Calculations on a substitutional oxygen impurity at the selenium site (OSe) in Sb2S2Se (space group R3m) (1 in 7) with HSE06+D3(BJ) yield a calculated largest gap near E_F of 0.913 eV and a calculated HOMO-LUMO energy gap ΔE_HL of 0.913 eV. Experiment gives Sb2S2Se (alloy, Pnma) a band gap of 1.42 eV (film, optical transmission).

Calculations on NaCuTiS3 (space group Pnma) with HISS yield a calculated largest gap near E_F of 1.382 eV and a calculated HOMO-LUMO energy gap ΔE_HL of 1.382 eV.

With HLE17, we obtain for a substitutional aluminum impurity at the magnesium site (AlMg) in MgZrO3 (magnesium zirconate) (space group R-3) (1 in 8) a calculated largest gap near E_F of 3.853 eV and a calculated HOMO-LUMO energy gap ΔE_HL of 0.940 eV.

With HSE06 hybrid DFT, we obtain for Ge11Si (space group P-4m2) a calculated largest gap near E_F of 0.835 eV and a calculated HOMO-LUMO energy gap ΔE_HL of 0.835 eV.